DFT results

We ran LDA on Al2SbCl (space group P-6m2, No. 187) and found that its volume per atom is 22.9 Å3/atom.
We ran rev-vdW-DF2 on CdSnO2 (space group P4mm) and found that its volume per atom is 17.4 Å3/atom.
When Ti5Ge3 (space group P6_3/mcm, No. 193) (-3% uniaxial strain along [1-100]) is calculated with PBEsol, the volume per atom is 15.5 Å3/atom. When unstrained Ti5Ge3 (P63/mcm) is measured, the volume is 16.06 Å³/atom (diffraction).
When SnSi5Ge6 (space group Pmm2, No. 25) (+0.75% uniaxial strain along [010]) is calculated with PBEsol, the volume per atom is 22.6 Å3/atom.
We ran SevenNet-0 (machine-learned potential) on Mg2Cd2Zn3O7 (space group R3m, No. 160) (-2.4% biaxial strain in the (0001) plane) and found that its volume per atom is 13.2 Å3/atom.
We ran PBE on Y2HfGeO7 (space group Cm, No. 8) (+1.6% uniaxial strain along [010]) and found that its volume per atom is 15.5 Å3/atom.
We ran optB88-vdW on W2MoReS8 (space group Imm2, No. 44) and found that its volume per atom is 18.4 Å3/atom.
We ran PBE on Ba3Ti2ZrO9 (space group Cmmm) (-2.4% biaxial strain in the (001) plane) and found that its volume per atom is 13.3 Å3/atom.
We ran PET-OMat-S (machine-learned potential) on RbTi2PCl6 (space group P4/mmm, No. 123) and found that its volume per atom is 25.0 Å3/atom.
When CuGaSiO4 (space group Cc, No. 9) is calculated with SevenNet-l3i5 (machine-learned potential) (remark: doubtful: it relaxed to a cell whose proportions differ from the given one's by over 8%), the volume per atom is 11.7 Å3/atom.
We ran GFN1-xTB (tight binding) on Ru3IrO8 (space group Cmmm, No. 65) (-1% biaxial strain in the (010) plane) and found that its volume per atom is 10.7 Å3/atom.
When InB5P6 (space group P-62m, No. 189) is calculated with PBE+D3(BJ), the volume per atom is 16.9 Å3/atom.
We ran PBE on In2AlGaAs4 (space group P3m1, No. 156) and found that its volume per atom is 26.6 Å3/atom.
When In2PSb (space group R3m, No. 160) (at 6 GPa) is calculated with PBEsol, the volume per atom is 27.7 Å3/atom.
When Ca5Ga2As6 (space group Pbam, No. 55) is calculated with r²SCAN, the volume per atom is 24.0 Å3/atom. In the lab, Ca5Ga2As6 (Pbam) shows a volume of 23.90 Å³/atom (diffraction).
When rutile TaO2 is calculated with PBE, the volume per atom is 12.0 Å3/atom. Experimentally, TaO2 (I41/a) has a volume of 11.31 Å³/atom (diffraction).